We ran r2SCAN+SOC on Ti4CN3 in Cmmm and found that its volume is 9.6 Å³/atom.
When B1 scandium monoselenide (-2% biaxial strain parallel to (001)) is calculated with LAK, the volume is 20.4 Å³/atom. As measured, unstrained ScSe (Fm-3m) has a volume of 20.09 Å³/atom (diffraction).
When trigonal SrCaAu2Sn2 in P-3m1, #164 is calculated with PBEsol, the volume is 24.7 Å³/atom.
When Si7C in Amm2 is calculated with HSE06, the volume is 17.4 Å³/atom.
When orthorhombic niobium in Fddd, #70 (under 9 GPa) is calculated with HSE06, the volume is 17.3 Å³/atom. In the lab, Nb (Im-3m) at ambient pressure shows a volume of 17.98 Å³/atom (diffraction).
We ran PET-OMat-S (machine-learned potential) on rhombohedral B6Si in R-3m, #166 and found that its volume is 9.3 Å³/atom. In experiments on B6Si (Pm-3m), the volume is 10.06 Å³/atom (diffraction).
When tetragonal Zn2SnS4 in I-4, #82 is calculated with r2SCAN, the volume is 22.4 Å³/atom.
When orthorhombic hafnium germanate in C222_1, #20 is calculated with PBEsol, the volume is 25.1 Å³/atom. Measurements on HfGeO4 (I41/a) find a volume of 10.34 Å³/atom (diffraction).
When orthorhombic osmium dinitride in Pnnm, #58 is calculated with HSEsol, the volume is 8.7 Å³/atom.
When Cd4SSe2Te in P-4m2 is calculated with r2SCAN, the volume is 29.4 Å³/atom.
When cubic MgCu4Zn in F-43m, #216 is calculated with PET-OMat-S (machine-learned potential), the volume is 13.8 Å³/atom.
We ran WC on CuO in P42/mmc (-2.4% uniaxial strain along [100]) and found that its volume is 10.6 Å³/atom. Experimentally, unstrained CuO (C2/c) has a volume of 10.13 Å³/atom (diffraction).